First-principles data

Task: estimate the r2SCAN, quasi-harmonic to first order result for DyGaPd in Pnma.
Answer: mean linear thermal expansion coefficient at 300 K from r2SCAN 13.1 10⁻⁶/K, linear thermal expansivity α averaged from 300 K to 1000 K using the r2SCAN meta-GGA 13.5 10⁻⁶/K, thermodynamic Gruneisen parameter γ_th at T = 300 K from the r2SCAN meta-GGA 1.91 and isochoric temperature derivative of pressure at 300 K from r2SCAN 4.00 MPa/K

Q: What does r2SCAN+rVV10 give for AlLiSe₄Sn in I4̄?
A: The net magnetic moment μ is 0.0 μB per atom.

Task: estimate the r2SCAN+rVV10 result for Cs2Se3S2 in Cm.
Answer: ρ_calc 4.21 g/cm^3, energy relative to competing phases 34 meV atom⁻¹ and cohesive energy per atom 2.99 eV/atom

Q: What does r²SCAN give for As₂Co₂Rb in I4/mmm?
A: The ρ(300 K) for 8 nm × 8 nm wire from r2SCAN is 30.2 μΩ cm.

Task: estimate the PBEsol, from the optical spectrum result for ZrPtP in P-6m2 (wavelength: 633, thickness: 10).
Answer: plasma frequency ω_p of the free electrons 4.63 eV

Task: estimate the HSE06 result for cubic BaO₃Zr.
Answer: volume per atom 15 Å³ per atom
Measurements on it find a volume of 14.73 Å³/atom (diffraction).

Task: estimate the HSE06 result for Cl₄CuNbO in C2.
Answer: calculated smallest direct band-gap energy E_g,dir 1.89 eV

Task: estimate the PBEsol result for Mg2PtP in P63/mmc.
Answer: E_f -0.5 eV/atom

Q: What does r²SCAN give for C₃Y₂ in I4̄3d?
A: The E_f is -0.4 eV/atom.

Q: What does r²SCAN give for As₂O₈PbSn in C2/m?
A: The ρ_calc is 5.77 g/cm^3, the energy relative to competing phases is 9 meV atom⁻¹ and the cohesive energy per atom is 4.38 eV/atom.

Task: estimate the r²SCAN result for Se₄Zr₃ in Cmmm.
Answer: calculated band gap 0.0 eV

Task: estimate the r²SCAN result for Se₂Tl₃ in R3̄m.
Answer: E_f -0.4 eV/atom